{"formula": "ThSi2-type BaGe2", "sg": "I41/amd", "xc": "WC", "formation energy per atom [eV/atom]": -0.6}
{"formula": "GdNbO4", "sg": "P2/c", "xc": "r²SCAN", "computed bandgap energy [eV]": 3.8, "experimental value": "GdNbO4 (monoclinic fergusonite, C2/c): band gap = 4.93 eV (powder, UV-vis diffuse reflectance)"}
{"formula": "cubic NaMoTl₂F₆ (sodium molybdenum thallium fluoride)", "sg": "Fm-3m", "xc": "DD-r²SCANH", "largest single-site spin moment (m_max) [μ_B]": 2.019}
{"formula": "tetragonal Ca-La-Ir compound Ca₂La₂Ir", "sg": "P4/mmm", "xc": "r²SCAN", "remark": "doubtful", "out-of-plane (c-axis) ρλ product [10⁻¹⁶ Ω m²]": 28.44}
{"formula": "tetragonal Hf-Ti-Cu compound HfTiCu", "sg": "P4/mmm", "xc": "GGA-PBEsol", "second-order elastic constant C44 [GPa]": 81.12, "intraband plasma frequency ωp (isotropic average) [eV]": 3.126, "intraband plasma energy for polarisation parallel to the basal plane [eV]": 3.336, "bare c-axis plasma frequency ωp,c [eV]": 2.656, "direction-averaged ρλ [10⁻¹⁶ Ω m²]": 18.25, "product of resistivity and electron mean free path in the ab plane [10⁻¹⁶ Ω m²]": 15.45}
{"formula": "orthorhombic Ca₂PdO₄ (calcium palladium oxide)", "sg": "Cmmm", "xc": "vdW-DF3-opt1", "electron effective mass m* [m_0]": 1.25}
{"formula": "rhombohedral Ca₂CuO₂I", "sg": "R-3m", "xc": "PET-OMAD-S+D3(BJ) (machine-learned potential)", "atomic volume [Å3/atom]": 19}
{"formula": "fct iron platinum", "case": "cell parameters taken from RuPt", "xc": "HSE", "net magnetization [Bohr magnetons per atom]": 1.8, "experimental value": "unstrained FePt (P4/mmm): net moment = 1.7 μB/atom"}
{"formula": "Na2CaSnSTe3", "sg": "Cm", "xc": "GGA-PBEsol", "remark": "doubtful", "directionally averaged hole effective mass (harmonic mean) [m_0]": 0.974}
{"formula": "tetragonal ZrTiCl₄F₂", "sg": "I4/mmm", "xc": "r²SCAN", "crystal density [g/cm³]": 2.652, "mean nearest-neighbour (NN) spacing [Å]": 2.245, "length of lattice vector a [Å]": 7.025, "lattice parameter c [Å]": 8.092, "mean bond length at the F site for 2-fold coordination [Å]": 2.023, "mean bond length at the Cl site for 2-fold coordination [Å]": 2.484}
{"formula": "tetragonal Zr-Ga-Al compound ZrGaAl", "sg": "P4/nmm", "xc": "r²SCAN", "formation energy per atom [eV/atom]": -0.6}
{"formula": "Cr2RuIr5", "sg": "I4/mmm", "xc": "LDA", "net magnetization [Bohr magnetons per atom]": 0.2}
{"formula": "orthorhombic diphosphorus trisulfide (P₂S₃)", "sg": "Pnma", "xc": "rVV10", "directionally averaged hole effective mass (harmonic mean) [m_0]": 0.714}
{"formula": "hexagonal lutetium (Lu)", "sg": "P6₃/mmc", "case": "+3% (11-20) biaxial strain, out-of-plane dimension fixed", "xc": "r²SCAN", "computed bandgap energy [eV]": 0.0, "experimental value": "unstrained Lu (P63/mmc): band gap = 0 eV (a metal, no gap)"}
{"formula": "tetragonal Nb-Ni-Ag compound NbNi₂Ag", "sg": "P4/mmm", "xc": "GGA-PBEsol", "remark": "without LO-TO splitting", "highest phonon wavenumber at q = 0 (without LO–TO splitting) [1/cm]": 240}
{"formula": "Au2HgPbTe4", "sg": "I-42m", "xc": "r²SCAN", "formation energy per atom [eV/atom]": -0.1}
{"formula": "cubic Sr-La-Pd-In compound SrLaPdIn", "sg": "F-43m", "xc": "vdW-DF", "density of states within about 0.2 eV of the Fermi energy [states/eV per atom]": 0.896, "average electron speed at the Fermi level [10⁵ m/s]": 3.657}
{"formula": "tetragonal Ni-Au compound NiAu₃", "sg": "I4/mmm", "xc": "HISS", "atomic volume [Å3/atom]": 16}
{"formula": "tetragonal V-Ti-Rh compound VTiRh₆", "sg": "P4/mmm", "xc": "optB86b-vdW", "density of states within about 0.2 eV of the Fermi energy [states/eV per atom]": 0.686}
{"formula": "tetragonal Cd₂SnSiAs₄", "sg": "I-42m", "case": "uniaxial [100] strain of +3.6%, laterally clamped", "xc": "vdW-DF-cx", "density of states within about 0.2 eV of the Fermi energy [states/eV per atom]": 0.137}
{"formula": "trigonal SrCd₂H₆ (strontium cadmium hydride)", "sg": "P-31m", "xc": "GGA-PBEsol", "computed bandgap energy [eV]": 1.0}
{"formula": "Ag2TeS3", "sg": "Cc", "xc": "r²SCAN", "total (electronic + ionic) dielectric constant": 12}
{"formula": "NbMoRuC", "sg": "P-6m2", "xc": "r²SCAN", "density of states within about 0.2 eV of the Fermi energy [states/eV per atom]": 0.580}
{"formula": "tetragonal copper germanide (Cu₃Ge)", "sg": "I4/mmm", "xc": "r²SCAN", "atomic volume [Å3/atom]": 12}